With r2SCAN meta-GGA, we obtain for LuCoSi3 (lutetium cobalt silicide) (Cmmm) a net spin moment of 0.00 μ_B/atom.

Calculations on Ti6VC (titanium vanadium carbide) (R3m) with r2SCAN meta-GGA yield a volume per atom of 15.3 Å3/atom.

With r2SCAN+rVV10, we obtain for LaScGe (I4/mmm) a computed band gap E_g of 0.00 eV.

Calculations on AgGe2SbTe4 (Cmmm) with HSE06 hybrid DFT yield a computed band gap E_g of 0.00 eV.

Calculations on Cd5Zr2S4Cl10 (P-3m1) with HSE06+D3 yield a volume per atom of 23.5 Å3/atom.

Calculations on the Sr-Ca-Rh compound SrCaRh4 (F-43m) with r2SCAN meta-GGA yield an α²F-weighted log-average phonon energy from r2SCAN of 9.4 meV, a r2SCAN London penetration depth λ_L in the clean limit of 75 nm, a ξ_clean (r²SCAN) of 6 nm, a superconducting gap variation over the Fermi surface (r2SCAN) of 18 % and a r2SCAN product λ⟨ω²⟩ of EPC constant and mean square phonon frequency of 244 meV².

With Boltzmann equation in PET-MAD, on a structure that the potential relaxed and DFT didn't, we obtain for Na4AgCl5 (I4/m) (temperature: 250) an average lattice thermal conductivity at 250 K from the Boltzmann transport equation with a machine-learned potential of 1.81 W m-1 K-1, a lattice thermal conductivity along the most conductive direction at 250 K from the Boltzmann transport equation with a machine-learned potential of 2.21 W m-1 K-1, a lowest directional lattice thermal conductivity at 250 K from the Boltzmann transport equation with a machine-learning interatomic potential of 1.62 W m-1 K-1, a lattice thermal conductivity anisotropy ratio κ_max/κ_min at 250 K (BTE, machine-learned potential) of 1.37, an isotopically pure mean κ_L at 250 K (MLIP, BTE) of 1.82 W m-1 K-1 and an average fractional linewidth Γ/ω at T = 250 K from the phonon BTE with an ML potential of 5.1 %.

Calculations on BaPt2Zn3In6 (P6/mmm) with r2SCAN meta-GGA yield a theoretical density of 8.74 g/cm^3, an energy relative to the most stable decomposition products of -13 meV atom⁻¹, a cohesive energy of 3.21 eV/atom and a DOS at E_F of 0.20 per eV per atom.

Calculations on Ti2O3(OH)2·2H2O (P21/m) with r2SCAN+rVV10 yield a volume per atom of 8.4 Å3/atom.

Calculations on the Na-Mg-Cu compound Na2Mg5Cu4 (I4/mmm) with r2SCAN meta-GGA yield a volume per atom of 19.0 Å3/atom.

With r2SCAN+rVV10, we obtain for La3TiAs5 (lanthanum titanium arsenide) (P6_3/mcm) a ΔE_f of -1.47 eV/atom.

With DFT (PBEsol), we obtain for CaNiN (calcium nickel nitride) (P4/mmm) (compare: structure) an E_g (PBEsol) of 0.00 eV.

With r2SCAN meta-GGA, we obtain for CdZnSi2O6 (C2/c) a ΔE_f of -2.41 eV/atom.

With r2SCAN+rVV10, we obtain for MgIn2Te (magnesium indium telluride) (P4/mmm) a net spin moment of 0.00 μ_B/atom.

With DFT (PBEsol), we obtain for Y3CdO (yttrium cadmium oxide) (Pm-3m) a ΔE_f of -1.43 eV/atom.

With r2SCAN meta-GGA, we obtain for Zr4PdZn (I422) a volume per atom of 20.1 Å3/atom.

Calculations on Pb2GaNbO6 (lead gallium niobium oxide) (R3m) with r2SCAN meta-GGA yield an electron density-of-states effective mass of 3.22 mₑ, an electron effective mass in the lightest direction of 1.43 mₑ, a heaviest principal electron mass of 1.52 mₑ, an interband spacing to the next-higher band at the electron band edge of 0.00 eV, a hole density-of-states effective mass of 1.47 mₑ and a hole effective mass in the lightest direction of 0.88 mₑ.

Calculations on Ca2HfTiO6 (calcium hafnium titanium oxide) (R3) with mBJ yield a computed mBJ band gap indirectness (E_dir − E_g) of 0.01 eV.

With HSE06+D3, we obtain for SnS (tin sulfide) (Pnma) a computed E_g^dir of 1.21 eV, a computed band-gap energy (incl. SOC) of 0.90 eV, a theoretical density of 5.43 g/cm^3 and an energy relative to the most stable decomposition products of -102 meV atom⁻¹. As measured, it has a smallest direct gap of 1.3 eV (orthorhombic, approximate), a band gap of 1.05 eV (alpha-SnS, orthorhombic Pnma) and a density of 5.08 g/cm³ (orthorhombic).

Calculations on full-Heusler LuPd2Pb with r2SCAN meta-GGA yield a net spin moment of 0.00 μ_B/atom.

With DFT (PBEsol), we obtain for ThSi2-type BaGe2 an electron-phonon resistivity at 300 K of 107.8 uOhm cm.

Calculations on the Mg-Pd-Ga compound Mg3Pd4Ga (Im-3m) with DFT (PBEsol) yield a ΔE_f of -0.71 eV/atom.

Calculations on WRuP (tungsten ruthenium phosphide) (Pnma) with r2SCAN meta-GGA yield a volume per atom of 13.4 Å3/atom.

With phonons alone in PBEsol, at 300 K, we obtain for BaMg2Ag4Si2 (barium magnesium silver silicide) (P4/mmm) a 300 K mean free path of conduction electrons of 11.6 nm.

With r2SCAN+rVV10, we obtain for Mo3Se2S4 (Cmcm) a ΔE_f of -0.91 eV/atom.

Calculations on ScC2O3 (C2/m) with r2SCAN+rVV10 yield a net spin moment of 0.00 μ_B/atom.

Calculations on Sr2AlNbO6 (Fm-3m) with r2SCAN+rVV10 yield a theoretical density of 5.54 g/cm^3, an energy relative to the most stable decomposition products of -67 meV atom⁻¹ and a cohesive energy of 6.52 eV/atom.

Calculations on 2H delafossite CuAlO2 with r2SCAN meta-GGA yield a theoretical density of 5.14 g/cm^3, an energy relative to the most stable decomposition products of -29 meV atom⁻¹ and a cohesive energy of 5.58 eV/atom. Experimentally, CuAlO2 (rhombohedral, R-3m) has a density of 5.104 g/cm³ (X-ray).

Calculations on NiAs-type PtSb (P63/mmc) with r2SCAN+rVV10 yield a mean absorption cross section per unit volume of a small sphere in water at wavelengths from 700 to 1350 nm of 3.3 μm² per μm³ and a mean absorption cross section per unit volume of a small sphere in water at wavelengths from 400 to 700 nm of 21.4 μm² per μm³.

With r2SCAN meta-GGA, we obtain for Ti3N2H (Immm) a theoretical density of 5.08 g/cm^3, an energy relative to the most stable decomposition products of 33 meV atom⁻¹, a cohesive energy of 5.82 eV/atom and a DOS at E_F of 0.44 per eV per atom.

Calculations on Sc3Be4Si2B2 (I4/mmm) with DFT (PBEsol) yield a theoretical density of 3.16 g/cm^3 and a DOS at E_F of 0.47 per eV per atom.

Calculations on Pd3Tl2Se2 (palladium thallium selenide) (R-3m) with r2SCAN meta-GGA yield a ρ_el-ph (T = 300 K, lowest-resistivity direction) of 77.73 uOhm cm.